Q: What does RPA@r²SCAN give for NbRuRhAl (I-4m2, no. 119)?
A: The formation energy from the elements is -0.66 eV per atom.

Q: What does DFT (r2SCAN) give for TiMo2Mn (F-43m) (on the lattice of WMo2Mn)?
A: The average nearest-neighbor distance is 2.658 Å and the average nearest-neighbor distance at the 8-coordinate Ti site is 2.658 Å.

Q: What does hybrid DFT (HSE06) give for cubic perovskite calcium stannate?
A: The V/N is 12.9 Å^3/atom.
As measured, CaSnO3 (Pm-3m) has a volume of 10.97 Å³/atom (diffraction).

Task: estimate the vdW-DF2 result for Ag4Ge2Te5S (Cm).
Answer: excess enthalpy over a mechanical mixture of Cmc21 Ag2GeS3 and Cmc21 Ag2GeTe3 16.5 meV/atom

Task: estimate the SCAN+rVV10 result for Ag2MgHgF6 (R-3, no. 148).
Answer: CBM effective mass 0.47 m0

Task: estimate the hybrid DFT (HSE06) result for zinc aluminate spinel (Fd-3m, no. 227) (uniaxially strained by -2.25% along [110]).
Answer: V/N 9.3 Å^3/atom
In the lab, unstrained ZnAl2O4 (Fd-3m) shows a volume of 9.44 Å³/atom (diffraction).

Task: estimate the LMBJ result for ilmenite cadmium metastannate (R-3, no. 148).
Answer: theoretical smallest direct gap 3.507 eV
Experiment gives it a band gap of 3.07 eV (ilmenite).

Task: estimate the DFT (r2SCAN) result for RbKMgGeO4 (I-4, no. 82).
Answer: ρ_calc 3.661 g/cm3, average nearest-neighbor distance 2.051 Å, a-axis lattice constant 5.732 Å, lattice parameter c 7.883 Å, average distance d_avg from K to the 4 nearest atoms 2.870 Å and average distance d_avg from Rb to the 4 nearest atoms 2.796 Å